Computed values

Task: estimate the r²SCAN+rVV10 result for EuPo (No. 225).
Answer: maximum local magnetic moment 6.92 μ_B, saturation magnetic polarisation J$_{s}$ 1.10 T, magnitude of the spin polarisation P at the Fermi energy 100 % and FM stabilisation energy against the most favourable competing order 4 meV per magnetic atom

Task: estimate the r²SCAN+rVV10 result for Ra2AgFeS4 (P21/m).
Answer: maximum local magnetic moment 3.52 μ_B, saturation magnetic polarisation J$_{s}$ 0.00 T and FM stabilisation energy against the most favourable competing order -64 meV per magnetic atom

Q: What does DFT (r2SCAN) give for EuZn$_{5}$ (No. 191)?
A: The maximum local magnetic moment is 6.77 μ_B, the saturation magnetic polarisation J$_{s}$ is 0.00 T, the magnitude of the spin polarisation P at the Fermi energy is 0.0 % and the FM stabilisation energy against the most favourable competing order is -18 meV per magnetic atom.

Q: What does DFT (r2SCAN) give for Cs$_{2}$KOsO$_{6}$ (No. 42)?
A: The maximum local magnetic moment is 0.80 μ_B and the saturation magnetic polarisation J$_{s}$ is 0.06 T.

Q: What does r²SCAN+U give for LiCdVF6 (P-31c) (remark: the magnetic order is undecided)?
A: The maximum local magnetic moment is 1.54 μ_B, the saturation magnetic polarisation J$_{s}$ is 0.21 T and the FM stabilisation energy against the most favourable competing order is 0.0 meV per magnetic atom.

Task: estimate the DFT (r2SCAN) result for Sc$_{3}$Zr$_{5}$Co$_{4}$Si$_{8}$ (No. 25) (remark: the magnetic order is undecided).
Answer: maximum local magnetic moment 0.61 μ_B, saturation magnetic polarisation J$_{s}$ 0.07 T, magnitude of the spin polarisation P at the Fermi energy 14 % and FM stabilisation energy against the most favourable competing order 2 meV per magnetic atom

Task: estimate the DFT (r2SCAN) result for Dy$_{2}$CoRuO$_{6}$ (No. 14) (remark: 4f moments left out).
Answer: maximum local magnetic moment 2.49 μ_B, saturation magnetic polarisation J$_{s}$ 0.00 T and FM stabilisation energy against the most favourable competing order -31 meV per magnetic atom

Task: estimate the r²SCAN+U result for CuCrO(PO$_{4}$) (No. 15).
Answer: maximum local magnetic moment 2.43 μ_B, saturation magnetic polarisation J$_{s}$ 0.28 T and FM stabilisation energy against the most favourable competing order -34 meV per magnetic atom

Q: What does DFT-PBE give for CsCrBr$_{4}$ (No. 15)?
A: The maximum local magnetic moment is 2.78 μ_B, the saturation magnetic polarisation J$_{s}$ is 0.13 T and the FM stabilisation energy against the most favourable competing order is 0.0 meV per magnetic atom.

Task: estimate the r²SCAN+U result for Li$_{4}$CoO$_{4}$ (No. 63).
Answer: maximum local magnetic moment 3.03 μ_B, saturation magnetic polarisation J$_{s}$ 0.00 T and FM stabilisation energy against the most favourable competing order -35 meV per magnetic atom

Q: What does r²SCAN+rVV10 give for Gd$_{2}$Mn$_{2}$Cl (No. 194)?
A: The maximum local magnetic moment is 7.21 μ_B, the saturation magnetic polarisation J$_{s}$ is 0.00 T and the magnitude of the spin polarisation P at the Fermi energy is 0.0 %.

Task: estimate the r²SCAN+U result for Mn$_{2}$CrVO$_{8}$ (No. 71).
Answer: maximum local magnetic moment 2.54 μ_B, saturation magnetic polarisation J$_{s}$ 0.00 T and FM stabilisation energy against the most favourable competing order -19.9 meV per magnetic atom

Task: estimate the r²SCAN+rVV10 result for MnGa$_{2}$ (No. 12).
Answer: maximum local magnetic moment 3.40 μ_B, saturation magnetic polarisation J$_{s}$ 0.00 T, magnitude of the spin polarisation P at the Fermi energy 0.0 % and FM stabilisation energy against the most favourable competing order -98.9 meV per magnetic atom

Q: What does DFT-PBE give for HgCr$_{2}$O$_{4}$ (No. 227)?
A: The maximum local magnetic moment is 2.40 μ_B, the saturation magnetic polarisation J$_{s}$ is 0.00 T and the FM stabilisation energy against the most favourable competing order is -7 meV per magnetic atom.
Experiment gives it an ordered moment of 1.74 μB (for Cr, assuming a single magnetic phase, at a low temperature, by neutron diffraction, on a polycrystal).

Q: What does DFT-PBE give for LuFeCo (No. 74)?
A: The maximum local magnetic moment is 2.22 μ_B, the saturation magnetic polarisation J$_{s}$ is 0.75 T, the magnitude of the spin polarisation P at the Fermi energy is 53 % and the FM stabilisation energy against the most favourable competing order is 62 meV per magnetic atom.

Task: estimate the r²SCAN+U result for Li$_{4}$Ni$_{3}$Fe$_{4}$O$_{11}$ (No. 12).
Answer: maximum local magnetic moment 3.94 μ_B, saturation magnetic polarisation J$_{s}$ 0.00 T and FM stabilisation energy against the most favourable competing order -135 meV per magnetic atom